Y4SiGe3 (Cm, monoclinic) by r2SCAN meta-GGA → E_form -1.0 eV/atom
Pb6SSe5 (C2/m), -1% biaxial strain in the (100) plane by PET-OMat-S (machine-learned potential) → volume 29 Å3/atom
MgSc2SnN4 (I-42m, tetragonal) by r2SCAN+D3(BJ) → hole effective mass (harmonic mean over directions) 1.622 m0
Ba2ZnTe2F2 (P-4m2, tetragonal) by HSE06 hybrid DFT → volume 27 Å3/atom
ZrPdTe4 (P-3m1, trigonal) by PBEsol+SOC → N(E) within ~0.2 eV of EF 0.414 states/eV per atom
GaSbNAs (Pmn21, orthorhombic) by r2SCAN+rVV10 → E_form 0.2 eV/atom
Zn2Sn2SeTe3 (R3m, rhombohedral) by DFT (PBEsol) → calculated energy band gap 0.0 eV
Zn4SSe2Te (P-4m2) by DFT (PBEsol) → mass density 5.255 g/cc, nearest-neighbor distance averaged over all atoms 2.434 angstrom, cell length a 4.027 angstrom, lattice parameter c 11.29 angstrom, average Zn-site bond length (4 nearest neighbors) 2.461 angstrom
Hf3Zr3AuSn (R3) by DFT (PBEsol) → longitudinal acoustic velocity (polycrystalline average) 4.352 km/s, transverse sound velocity vt of the polycrystalline aggregate 2.450 km/s, Debye temperature ΘD from the average sound velocity 296.5 K
H (Pa-3, cubic), at 2 GPa by rVV10 → calculated direct gap Eg,dir 9.531 eV; vs observed: H2 (solid, P63/mmc) at ambient pressure: band gap 15.0 eV (solid molecular hydrogen)
Bi2Se2IBr (Pm) by r2SCAN+D3(BJ) → calculated energy band gap 1.6 eV
KBiO2 (C2/c), +1% biaxial strain in the (010) plane by DFT-LDA (remark: doubtful: it relaxed to a cell whose proportions differ from the given one's by over 8%) → volume 17 Å3/atom; vs observed: unstrained KBiO2 (C2/c): volume 18.92 Å³/atom (diffraction)
AlB4N3P2 (Cm, monoclinic) by HSE06 hybrid DFT → E_form -0.5 eV/atom
Mg2SeS3 (Pm, monoclinic) by r2SCAN meta-GGA → CBM effective mass 0.30 m0
Au2SbSe (Cm) by HSE06 hybrid DFT → calculated energy band gap 0.0 eV
MoP (P-6m2, hexagonal), biaxial ε∥ = +0.5%, (0001) plane by DFT-LDA → N(E) within ~0.2 eV of EF 0.422 states/eV per atom, mean Fermi speed 5.859 10⁵ m/s